DFT results

BaSr3Zr4O12 (Pm), neutral O vacancy (site 3 of 8), 40-atom cell | HISS | computed widest gap near the Fermi level: 4.233 eV | computed gap between filled and empty levels: 1.678 eV
GdNbO4 (C2/c), substitutional copper on the niobium site, with 12.5% copper | DD-PBE0 | computed widest gap near the Fermi level: 2.382 eV | computed gap between filled and empty levels: 1.608 eV | net spin moment of the cell: 56 μB | largest spin moment on one atom: 6.927 μB [measured: GdNbO4 (C2/c): optical gap 4.93 eV (from a fit that allows for excitons, at an unstated temperature, by diffuse reflectance, on a powder)]
MgCd2Zn3Te6 (Cm), neutral Mg-on-Zn antisite (site 1 of 3), 36-atom cell | HSE06 hybrid DFT | computed widest gap near the Fermi level: 1.986 eV | computed gap between filled and empty levels: 1.986 eV
S (P3221), Cd substituting for S (site 1 of 2), 5.56% Cd | rVV10 | computed widest gap near the Fermi level: 0.881 eV | computed gap between filled and empty levels: 0.881 eV [measured: undoped S (native sulfur, Fddd): band gap 2.6 eV (approximate)]
Ga3Al5As8 (Pm), Cd substituting for Al (site 2 of 5), 1 in 10 | HSE06 hybrid DFT | computed widest gap near the Fermi level: 1.670 eV | computed gap between filled and empty levels: 0.000 eV
RbNaS (P4/nmm), Pt substituting for Na, 1 in 8 | HSE06 hybrid DFT (remark: doubtful) | computed widest gap near the Fermi level: 1.445 eV
Cr2GaKO8 (C2/m) | HISS | computed widest gap near the Fermi level: 4.357 eV | computed gap between filled and empty levels: 4.357 eV
AgAlSnTe4 (I-4), substitutional mercury on the aluminum site, sublattice concentration 1/5 | HSE06 hybrid DFT | computed widest gap near the Fermi level: 1.205 eV | computed gap between filled and empty levels: 0.000 eV
BeH2O2 (P212121), Au substituting for Be, 1 in 8 | HSE06 hybrid DFT | computed widest gap near the Fermi level: 2.701 eV | computed gap between filled and empty levels: 2.027 eV | net spin moment of the cell: 1 μB | largest spin moment on one atom: 0.534 μB
Cd3S4Te2Zn3 (Cm) | DFT (PBEsol) | computed widest gap near the Fermi level: 0.414 eV | computed gap between filled and empty levels: 0.414 eV
Cd2SnO4 (Pbam), Ni substituting for Sn, 1 in 4 | r2SCAN meta-GGA | computed widest gap near the Fermi level: 1.101 eV | computed gap between filled and empty levels: 1.101 eV
wolframite-type O4ScTa, substitutional cadmium on the scandium site, sublattice concentration 1/4 | DD-PBE0 (remark: doubtful: the run may have ended in a false, metastable or unconverged electronic or spin state) | computed widest gap near the Fermi level: 4.758 eV | computed gap between filled and empty levels: 0.000 eV
Al2Ga3P3Sb2 (Cm), substitutional arsenic on the phosphorus site (site 2 of 2), sublattice concentration 1/9 | DD-RSH-CAM | computed widest gap near the Fermi level: 0.999 eV | computed gap between filled and empty levels: 0.999 eV
rhombohedral perovskite GaLaO3, substitutional beryllium on the gallium site, sublattice concentration 1/6 | r2SCAN meta-GGA | computed widest gap near the Fermi level: 3.602 eV | computed gap between filled and empty levels: 0.694 eV [measured: undoped GaLaO3 (orthorhombic perovskite, Pnma): band gap 4.4 eV]
Ag6GeO8S (I41/amd) | PBEsol0 (remark: doubtful) | computed widest gap near the Fermi level: 1.494 eV
NbO4V (Pmma), substitutional tungsten on the niobium site, sublattice concentration 1/4 | HSE06 hybrid DFT | computed widest gap near the Fermi level: 0.851 eV | computed gap between filled and empty levels: 0.851 eV | net spin moment of the cell: 9 μB | largest spin moment on one atom: 1.799 μB